DFT results

compound & symmetry & case & measured & functional & result \\
\hline
BiTl$_3$Te & P2$_1$/m, #11 & - & - & r2SCAN & heat of formation -0.20 eV per atom \\
CdMg$_2$Se$_3$ & Cc, #9 & - & - & r2SCAN+rVV10 & magnetization M 0.00 Bohr magnetons per atom \\
V$_2$HfO$_6$ & C2/m, #12 & - & - & r2SCAN+U with independent particles and r2SCAN+U's gap, at long wavelengths & IPA birefringence Δn(0) in the static limit 0.181; long-wavelength refractive index (IPA) 2.21 \\
Ti$_2$SrO$_5$ & Cmcm, #63 & - & Ti2SrO5 (Cmm2): volume 24.65 Å³/atom (diffraction) & r2SCAN & volume 12.2 Å³/atom \\
CoY$_4$Ge$_8$ & Pmm2, #25 & - & - & r2SCAN & modulus of rigidity (G) 54 GPa; Young modulus 132 GPa \\
Ga$_2$Ag$_4$La & Cmmm, #65 & - & - & r2SCAN & volume 20.0 Å³/atom \\
ErSeI & Pmmn, #59 & temperature: 300, mass of: Se, mass: 127.6 & - & Boltzmann equation in r2SCAN+rVV10, with Se's mass set to 127.6 & wave-like tunneling fraction of the lattice thermal conductivity at 300 K from the Boltzmann transport equation in r2SCAN with the mass of one element altered 2.25 %; four-phonon contribution to the total scattering rate of heat-carrying phonons at 300 K with one element's mass modified (BTE, r2SCAN) 15.1 %; mean free path Λ$_{50}$ at which the normalized cumulative κ$_{lat}$ reaches 0.5 (r²SCAN BTE, one element's mass modified, T = 300 K) 14.5 nm; lattice thermal conductivity along the a axis at 300 K from the Boltzmann transport equation in r2SCAN with the atomic mass of one element changed 4.18 W m-1 K-1; b-axis lattice thermal conductivity at 300 K (BTE, r2SCAN) with the atomic mass of one element changed 3.52 W m-1 K-1; c-axis lattice thermal conductivity at 300 K from the Boltzmann transport equation in r2SCAN with the atomic mass of one element altered 0.51 W m-1 K-1 \\
HgCu$_2$SiTe$_2$Se$_2$ & C2, #5 & - & - & HSE06 & heat of formation -0.32 eV per atom \\